DFT results

Sn4SeTe3 (P4/mmm), -1.5% biaxial strain in the (001) plane by PET-OMat-S (machine-learned potential) (remark: without LO-TO splitting) => highest-frequency Γ mode without LO–TO splitting 111 cm-1
HfZrSi2Se8 (C222) by GGA-PBEsol => formation energy per atom -0.60 eV/atom
stishovite (silica) (P4_2/mnm, No. 136) by LDA => calculated lowest direct bandgap 5.658 eV; vs experimental value: optical gap = 8.75 eV (single crystal, 290 K, optical absorption threshold)
HfZr3N4 (Cmmm, No. 65) by vdW-DF-C09 => lowest optical-branch frequency at the BZ center (negative for an imaginary mode) 138.3 cm-1
MnFeNi2 (Imm2, No. 44) by GGA-PBEsol => formation energy per atom 0.00 eV/atom
Pt2PdNiSi4 (Pm, No. 6), +1% uniaxial strain along [001] by GGA-PBE => longest Ni–neighbour distance in the first coordination sphere 2.893 angstrom, mean transverse strain ε_trans -0.342 %
tantalum nitride (P6_3mc, No. 186) by HSE06+SOC => calculated band gap Eg 0.00 eV; vs experimental value: TaN (ε, hexagonal B35): band gap = 0 eV (a metal, no gap)
LuCuNBr (P3m1, No. 156), on the lattice of LuCuNI by HSE06+D3(BJ) => calculated lowest direct bandgap 3.385 eV
GaAl2As3 (I-4m2, No. 119), +2% biaxial strain in the (001) plane by GGA-PBE => lowest optical-branch frequency at the BZ center (negative for an imaginary mode) 80.50 cm-1
Zn6S3Se2Te (P3m1) by PET-MAD-S 1.6 (machine-learned potential) => formation energy per atom -0.86 eV/atom
copper iron selenide (P3m1, No. 156), -1.5% biaxial strain in the (0001) plane by GGA-PBE => volume per atom 21.2 A^3/atom; vs experimental value: unstrained CuFeSe2 (P-42c): volume = 21.12 Å³/atom (diffraction)
Pb2ZnH6 (I4/mmm, No. 139) by r²SCAN => formation energy per atom 0.38 eV/atom